Simulation summary

ordered Ta0.2Nb0.8Ru (P2/m); PET-OMat-S (machine-learned potential); lowest optical phonon frequency at Γ (imaginary shown as negative): -87.48 cm⁻¹
CoNiAl2 (P4/mmm); DFT-PBEsol; formation enthalpy: -0.63 eV/atom
Ti2Pt2InSb (I-42d); DFT-r2SCAN; volume: 19.8 Å³/atom
CsRbLi2GeO4 (P-1), on the lattice of CsRbLi2SiO4; DFT-r2SCAN; calculated minimum direct energy gap: 4.830 eV
ordered In0.5Al0.5Sb (R3m), +1% biaxial strain in the (0001) plane; DFT-r2SCAN; lattice strain Δd/d0 of the (0001) planes: -0.532 %
murdochite-type Mg6MnO8, -0.5% uniaxial strain along [001]; DFT (LDA); maximum local spin moment: 2.653 Bohr magnetons
beta-TeO2 (Pbca), +1.6% uniaxial strain along [001]; HSE06+D3; calculated energy band gap: 3.47 eV; vs experimental value: unstrained TeO2 (Pbca): optical gap = 3.7 eV (optical absorption)
Ti2S (P63/mmc); WC; mean density of states in a window of roughly ±0.2 eV centred on EF: 0.729 states/eV per atom
CoCuAl (I4mm), +1.5% uniaxial strain along [100]; OFR2; mean density of states in a window of roughly ±0.2 eV centred on EF: 0.459 states/eV per atom; ⟨vF⟩: 4.065 10⁵ m/s
CoRuCu10 (Pm); DFT-HSE06 (remark: doubtful: it includes the strain energy of another functional's geometry); energy per atom referenced to the Cm atomic arrangement: -7.153 meV atom⁻¹
ScHfPt4Si2 (Amm2); SevenNet-0 (machine-learned potential); polycrystalline shear modulus in the Voigt-Reuss-Hill approximation: 33.77 GPa; E_Hill: 95.65 GPa; Poisson's ratio (Voigt–Reuss–Hill average): 0.416; longitudinal acoustic velocity (polycrystalline average): 4.155 km s⁻¹; isotropic aggregate VS: 1.576 km s⁻¹; θD from elastic constants: 210.4 K
MgScTa (I4mm), on the lattice of MgScZr; DFT (LDA); mean density of states in a window of roughly ±0.2 eV centred on EF: 0.950 states/eV per atom; ⟨vF⟩: 2.840 10⁵ m/s
CaCo2P2 (I4/mmm); optPBE-vdW; formation enthalpy: -0.85 eV/atom
MgCd2ZnTe4 (R3m), -2.25% biaxial strain in the (0001) plane; DFT-PBEsol; volume: 31.5 Å³/atom
AlCoNiCu (Pmmm); DFT-PBEsol; volume: 11.1 Å³/atom
MnCdAl2 (I4/mmm), on the lattice of MnGaAl2; HSE12s; magnetic moment: 0.97 μB per atom
K2VBr6 (Fm-3m), spins ferromagnetic; DFT-r2SCAN; mean density of states in a window of roughly ±0.4 eV centred on EF: 0.451 states/eV per atom; DOS spin polarization near EF: 95.44 %; maximum local spin moment: 1.211 Bohr magnetons
Co4NiAg3 (R-3m); DFT-r2SCAN; D_calc: 9.571 g cm⁻³; mean nearest-neighbor separation: 2.665 angstrom; unit-cell edge length a: 5.335 angstrom; length of lattice vector c: 13.05 angstrom; mean Ag-site bond distance (CN = 12): 2.666 angstrom
Sr2CaRhS6 (P21/c); DFT-r2SCAN; volume: 22.6 Å³/atom
LaAu2O4 (I41/a); DFT-r2SCAN; formation enthalpy: -1.50 eV/atom
Fe3Co2Pt (P-3m1); DFT-PBEsol; magnetic moment: 2.02 μB per atom
CoCu15 (P-6m2); PBEsol+SOC (remark: doubtful); magnetic moment: 0.07 μB per atom
Pb3CdSe4 (R-3m); GFN1-xTB (tight binding); elastic constant C44: 33.09 GPa; Poisson's ratio (Voigt–Reuss–Hill average): 0.346; longitudinal acoustic velocity (polycrystalline average): 3.553 km s⁻¹; isotropic aggregate VS: 1.725 km s⁻¹; θD from elastic constants: 195.6 K
Fr4NaAg3S4 (C2/m), at 2 GPa; DFT-PBEsol; calculated minimum direct energy gap: 2.024 eV